DFT results

r²SCAN0+D4 predicts that cuprite-type silver(I) oxide has a calculated electronic band gap of 2.15 eV. When Ag2O (Pn-3m) is measured, the band gap is 1.2 eV (approximate value).
r²SCAN predicts that CrN (chromium nitride) (I4/mmm) (at 10 GPa) has a calculated electronic band gap of 0.00 eV.
GW (G0W0 from PBE) gives Al$_3$As$_2$P (I-4m2) (+2.25% uniaxial strain along [100]) a calculated electronic band gap of 1.91 eV.
GW (G0W0 from LDA) predicts that 2H-tin disulfide (+1.6% biaxial strain in the (0001) plane) has a calculated electronic band gap of 1.80 eV. In the lab, unstrained SnS2 (P-3m1) shows a band gap of 2.34 eV (indirect absorption edge at 5-300 K).
HSE06 gives Pb2SSe (P2/m) (+2% biaxial strain in the (010) plane) a calculated electronic band gap of 0.61 eV. Measurements on unstrained PbS0.5Se0.5 (alloy, Fm-3m) find a band gap of 0.33 eV (300 K).
PBE0@PBE gives In2AlGaO6 (Cm) (+1.5% biaxial strain parallel to (001), zero out-of-plane strain) a calculated electronic band gap of 4.28 eV.
LDA predicts that N$_2$OSiTi (Cc) has a calculated electronic band gap of 2.43 eV.
PBEsol gives CuFI$_2$V (C2/m) (at 3 GPa) a calculated electronic band gap of 0.00 eV.
PBE predicts that Si$_4$W$_3$Zr (Pmm2) (-0.5% uniaxial strain along [010]) has a calculated electronic band gap of 0.00 eV.
PBE0 predicts that cubic BaTiO3 (Pm-3m) has a calculated electronic band gap of 3.88 eV. When it is measured, the band gap is 3.41 eV (thermal gap from high-temperature equilibrium conductivity (above 600 C), conductivity minimum vs PO2).
optB88-vdW predicts that Bi$_2$ClSbY$_2$ (P3m1) has a calculated electronic band gap of 0.00 eV.
HSE06@PBE gives AgNbO$_2$S (Ima2) a calculated electronic band gap of 2.38 eV.
HSE06 gives In2TeSe (P-6m2) (+3% biaxial strain in the (0001) plane) a calculated electronic band gap of 0.16 eV.
HSE06 gives VS2 (Imma) a calculated electronic band gap of 0.00 eV.
LDA predicts that NiCr$_2$O$_4$ (nickel chromite) (Fd-3m) (-2.25% uniaxial strain along [001], other dimensions held) has a calculated electronic band gap of 0.00 eV. Experimentally, unstrained NiCr2O4 (spinel, Fd-3m) has an optical gap of 1.8 eV (ceramic, 298 K, UV-Vis absorption).
r²SCAN gives Tl$_2$TeO$_3$ (thallium tellurite) (C2/m) a calculated electronic band gap of 2.56 eV.